Calculated properties

## Ti$_{2}$Ag$_{2}$SiGe (Pmn2$_{1}$, orthorhombic), (100) surface plane, t$_{film}$ = 3.8 Å
r²SCAN results
vacuum work function: 4.04 eV

## MgAg3, (100) film, about 8 Å thick, with Cd for the outermost Mg
GGA-PBEsol results
vacuum work function: 4.32 eV

## MoGe2 (Pnma), (001) surface, 4.3 Å film
PW91 results
vacuum work function: 3.82 eV

## alpha-lanthanum dicarbide, (110) surface plane, t$_{film}$ = 11.2 Å
GGA-PBE results
vacuum work function: 2.42 eV

## sodium thallide (NaTl), (110) slab, thickness of about 8 Å, with substitution of the outermost Na by La
LDA results
vacuum work function: 3.47 eV

## NiCoIrSi$_{6}$ (I4mm, tetragonal), (100) surface plane, t$_{film}$ = 3.9 Å
r²SCAN results
vacuum work function: 4.66 eV

## VBiN$_{2}$F$_{2}$ (Cmmm, orthorhombic), (010) surface plane, t$_{film}$ = 3.8 Å
LDA results
vacuum work function: 5.31 eV

## delafossite CoPdO$_{2}$ (R$\bar{3}$m, rhombohedral), (11$\bar{2}$0) surface plane, t$_{film}$ = 8.4 Å
GGA-PBE results
vacuum work function: 4.48 eV
measured: CoPdO2 (R-3m): work function 7.8 eV (single crystal, (0001) face, scanning tunnelling microscopy)

## MoTiSi$_{2}$ (P2$_{1}$/m, monoclinic), (010) surface plane, t$_{film}$ = 7.9 Å
LDA results
vacuum work function: 4.78 eV

## W$_{2}$GeSi$_{3}$ (Imma, orthorhombic), (001) surface plane, t$_{film}$ = 8.0 Å
GGA-PBE results
vacuum work function: 4.39 eV

## Mo$_{2}$WSi$_{6}$ (C222, orthorhombic), (001) surface plane, t$_{film}$ = 13.2 Å
LDA results
vacuum work function: 4.47 eV

## NiCo$_{2}$Si$_{6}$ (I4/mmm, tetragonal), (100) surface plane, t$_{film}$ = 5.7 Å
GGA-PBE results
vacuum work function: 4.86 eV

## Hf$_{3}$S$_{4}$Se$_{2}$, P at the S position (PS) (site 3 of 4) in a sheet, substitution level 1/12
GGA-PBE results
vacuum work function: 6.18 eV

## MoSnS$_{4}$ (Pmmn, orthorhombic), free-standing 2D crystal, 2-layer stack
GGA-PBE results
vacuum work function: 5.95 eV

## TaAs (I41md), (100) surface, 6.9 Å film
GGA-PBE results
vacuum work function: 4.78 eV

## MoZr$_{3}$C$_{4}$ (C2/m, monoclinic), (010) surface plane, t$_{film}$ = 6.5 Å
GGA-PBEsol results
vacuum work function: 3.61 eV

## B2 TiZn (Pm-3m), (110) surface, 4.4 Å film
rSCAN results
vacuum work function: 4.54 eV

## CoVZr$_{2}$H$_{6}$ (Amm2, orthorhombic), (010) surface plane, t$_{film}$ = 3.6 Å
r²SCAN results
remark: doubtful
vacuum work function: 3.29 eV

## LaLuTe$_{6}$, free-standing 2D crystal, with +2.4% equibiaxial strain applied in the sheet plane
LDA+SOC results
vacuum work function: 5.24 eV

## AlGaN$_{2}$ (R$\bar{3}$m, rhombohedral), (11$\bar{2}$0) surface plane, t$_{film}$ = 7.4 Å
GGA-PBE results
vacuum work function: 4.61 eV

## MgCuAl2 (Cmcm), (001) surface, 14.2 Å film
PBE+D3(BJ) results
vacuum work function: 4.41 eV

## WCr2Si6 (C222), (001) surface, 19.2 Å film
GGA-PBEsol results
remark: doubtful
vacuum work function: 4.31 eV

## TaNbC2 (P-6m2), (11-20) surface, 3.7 Å film
GGA-PBEsol results
vacuum work function: 4.05 eV

## ditungsten boride (W$_{2}$B) (I4/mcm, tetragonal), (101) surface plane, t$_{film}$ = 7.2 Å
LDA results
vacuum work function: 4.34 eV